Calculated properties

tetragonal O₄RhTa (space group I4₁md) by HSE06 → theoretical Eg 2.8 eV
CoCrO4 (space group P622) by r²SCAN+U+rVV10 → theoretical Eg 2.0 eV
Cu(BF4)F2 (space group P21/c) by HSE06 → theoretical Eg 2.5 eV
tetragonal Al₂Mg₃Ni₃ (space group P4/mmm) by r2SCAN → theoretical Eg 0.0 eV
rhombohedral NdOPZn (space group R3̄m) by HSE06 (remark: 4f levels left out) → theoretical Eg 2.0 eV
orthorhombic Lu₃S₆Y (space group Fdd2) by r2SCAN → theoretical Eg 2.0 eV
orthorhombic CdO₅Sn₂ (space group Cmcm) by HSE06 → theoretical Eg 2.1 eV
La5RuGe3 (space group Pnma), no spin by r2SCAN → theoretical Eg 0.0 eV
orthorhombic InK₂NaSb₂ (space group Ibam) by HSE06 → theoretical Eg 1.1 eV
monoclinic H₂MgO₄Sn (space group P2₁/c) by HSE06 → theoretical Eg 4.7 eV
chalcopyrite AgAlS₂ by DD-r²SCANH with spin-orbit coupling → theoretical Eg 3.8 eV [observed: band gap = 3.13 eV (single crystal, room-temperature gap)]
trigonal In₃S₂Se₃Ti (space group P3) by HSE06 → theoretical Eg 0.5 eV
Ag4SnGe3P4H12I12 (space group P1) by HSE06 → theoretical Eg 2.2 eV
hexagonal AgS₄Ta₂ (space group P6₃/mmc) by HSE06 → theoretical Eg 0.0 eV
LiBeVO4 (space group R3) by DD-r²SCANH → theoretical Eg 6.7 eV
trigonal Ga₃InTe₄ (space group P3m1) by HSE06 → theoretical Eg 0.9 eV
rhombohedral In₂S₂Se (space group R3̄m) by HSE06 with spin-orbit coupling → theoretical Eg 1.0 eV
tetragonal GeS₂ (space group P4₂/nmc) by HSE06 → theoretical Eg 2.3 eV [observed: GeS2 (amorphous): optical gap = 3.07 eV (298 K, Tauc gap)]
orthorhombic B₄PbTa₃Ti (space group Immm) by r2SCAN → theoretical Eg 0.0 eV
tetragonal Au₂CaTe₂ (space group I4₁/amd) by HSE06 → theoretical Eg 1.8 eV
rhombohedral AlLaO₃ (space group R3̄c) by QSGW → theoretical Eg 7.1 eV [observed: band gap = 5.6 eV (perovskite)]
hexagonal KNbO₂ (space group P6₃/mmc), start: r²SCAN by GW (G₀W₀@r²SCAN) → theoretical Eg 1.9 eV
rhombohedral SiTe₃Y (space group R3̄) by HSE06 → theoretical Eg 1.7 eV
trigonal BeCuTe₂ (space group P3̄m1) by optB86b-vdW → theoretical Eg 0.0 eV
ZnV2O6 (space group Pbcn) by HSE06 → theoretical Eg 3.5 eV [observed: ZnV2O6 (C2/m): band gap = 2.09 eV (powder, diffuse reflectance)]
monoclinic S₁₆V₉ (space group Pm) by r2SCAN → theoretical Eg 0.2 eV
Cu3PSe4 (space group I-42m) by HSE06+D3 → theoretical Eg 1.3 eV [observed: Cu3PSe4 (Pmn21): band gap = 1.35 eV (optical band gap)]
cubic AuK (space group Pm3̄m) by HSE06 → theoretical Eg 0.0 eV
dimorphite (As₄S₃) by HSE06 → theoretical Eg 2.8 eV
cubic IrN₂₇Sc₆Ti₂₀ (space group Fm3̄m) by r2SCAN → theoretical Eg 0.0 eV
orthorhombic TiO(SO₄)·H₂O (space group P2₁2₁2₁) by HSE06 → theoretical Eg 4.2 eV
monoclinic C₅U₃Zr₂ (space group C2/m), spin-unpolarized by r2SCAN → theoretical Eg 0.0 eV